DFT results

Fe7Co [Fm-3m]; DFT-r2SCAN (remark: doubtful: the average over energy may be far from the value at the Fermi level itself, and can even change the other way); density of states within about 0.2 eV of the Fermi energy: 0.863 states/eV per atom
Ti2P2O9 [P21/c]; DFT-HSE06; calculated min. direct gap: 4.800 eV
NiAs-type palladium monotelluride; DFT-PBEsol; mean atomic volume: 21.0 Å³ per atom; vs experimental value: volume = 21.17 Å³/atom (diffraction)
bromine (Br) [#64]; MN12-L; calculated min. direct gap: 1.984 eV
PbHg₄Se₂Te₃ [#12]; PBEsol+D3(BJ); density of states within about 0.2 eV of the Fermi energy: 0.394 states/eV per atom
RuRh₄Ni [#38]; DFT-r2SCAN (remark: doubtful: it includes the strain energy of another functional's geometry); formation energy per atom: 0.06 eV per atom
WV₂S₄Se₂ [#187], keeping the WTa₂S₄Se₂ lattice; mBEEF; magnetic moment: 0.23 μB per atom
Zn₂Si₂As₃P [#5]; PET-OMat-S (machine-learned potential); mean atomic volume: 21.5 Å³ per atom